Computed values

HISS run on Gd₆TeO₁₂ in R3̄ finished: volume = 14.1 Å³/atom
HSE06 hybrid DFT run on PdCu2 in C2/m, at 2 GPa finished: volume = 12.9 Å³/atom
DFT (PBEsol) run on Li₂AlIrO₄ in P2/m finished: volume = 8.9 Å³/atom
PET-MAD-S 1.6 (machine-learned potential) run on LaYCuGe in Amm2 finished: volume = 24.6 Å³/atom
r2SCAN meta-GGA run on TiHg in Pmma finished: volume = 18.6 Å³/atom [observed: TiHg (P4/mmm): volume = 18.29 Å³/atom (diffraction)]
DFT (PBEsol) run on Hf2Mo in I4/mmm finished: volume = 19.1 Å³/atom
DFT (PBEsol) run on Ca2AuP in Fm-3m finished: volume = 21.8 Å³/atom
N12-SX run on Sr₂PtH₄ in I4/mmm, +2% biaxial strain in the (001) plane finished: volume = 15.3 Å³/atom
vdW-DF3-opt2 run on tellurium disulfide (TeS₂) in R3̄m, -2% biaxial strain in the (0001) plane finished: volume = 24.2 Å³/atom
DFT-LDA run on Cs2CoS2F in P-3m1, +2.25% uniaxial strain along [0001] finished: volume = 20.8 Å³/atom
HSE12 run on tetragonal molybdenum monoboride finished: volume = 10.1 Å³/atom [observed: volume = 10.23 Å³/atom (diffraction)]
PET-OMat-S (machine-learned potential) run on ordered Hf₀.₅Zr₀.₅O₂ in C2/m finished: volume = 14.4 Å³/atom
DFT (PBEsol) run on NaRbSeO₄ in I4̄ finished: volume = 21.8 Å³/atom
DFT (PBEsol) run on Cd₃SnTe₄ in R3̄m finished: volume = 27.8 Å³/atom
r2SCAN meta-GGA run on caesium iodide (CsI) in P6₃/mmc finished: volume = 59.0 Å³/atom [observed: CsI (Pm-3m): volume = 47.62 Å³/atom (diffraction)]
DFT (PBEsol) run on Zr₂Co in I4/mcm finished: volume = 17.6 Å³/atom [observed: volume = 18.62 Å³/atom (diffraction)]